Ir-Sn compound IrSn2 [Fm-3m] / HSE06 / enthalpy of formation -0.4 eV per atom
tantalum nickel phosphide TaNiP [P6_3/mmc] / PET-OMat-S (machine-learned potential) / enthalpy of formation -0.6 eV per atom
Al3InN2As2 [P3m1] / AM05 (remark: doubtful: it includes the strain energy of another functional's geometry) / enthalpy of formation -0.3 eV per atom
Hf-Ta-Ru compound HfTa2Ru3 [P4/mmm] / optB88-vdW (remark: doubtful: it includes the strain energy of another functional's geometry) / enthalpy of formation -0.5 eV per atom
Ti-Cu compound TiCu [Pmma] / rMS-RPBEl / enthalpy of formation -0.1 eV per atom [observed: TiCu (P4/nmm): formation enthalpy = -19.2 kJ/mol (powder, high-temperature calorimetry)]
Ta4Ti2ZrHfGe4 [Amm2] / PBEsol / enthalpy of formation -0.6 eV per atom
scandium indium nitride Sc4InN5 [I4/m] / PBEsol / enthalpy of formation -1.6 eV per atom
Al-Ni-Cu compound AlNi2Cu3 [P6/mmm] / r2SCAN+rVV10 / enthalpy of formation 0.0 eV per atom
Nb2Ti2CN2 [Imm2] / PET-MAD-S 1.6 (machine-learned potential) / enthalpy of formation -1.3 eV per atom
CdK2SiO4 [I-4] / r2SCAN+D3(BJ)-ATM / enthalpy of formation -2.2 eV per atom
MgGeBi2 [I-42d] / r2SCAN+D3(BJ)-ATM / enthalpy of formation 0.1 eV per atom
Zr-Cd-Ga compound ZrCdGa2 [P4/mmm] / r2SCAN+SOC / enthalpy of formation -0.4 eV per atom
sodium lithium tin fluoride NaLiSn2F6 [R3] / LDA (remark: doubtful: it includes the strain energy of another functional's geometry) / enthalpy of formation -2.6 eV per atom
yttrium silver silicide Y2AgSi [Fm-3m] / HSE06 / enthalpy of formation -0.5 eV per atom
lithium strontium silver oxide LiSr2AgO4 [P4/mmm] / AM05 / enthalpy of formation -1.9 eV per atom
cadmium mercury selenide Cd3HgSe4 [P-43m] / r2SCAN / enthalpy of formation -0.6 eV per atom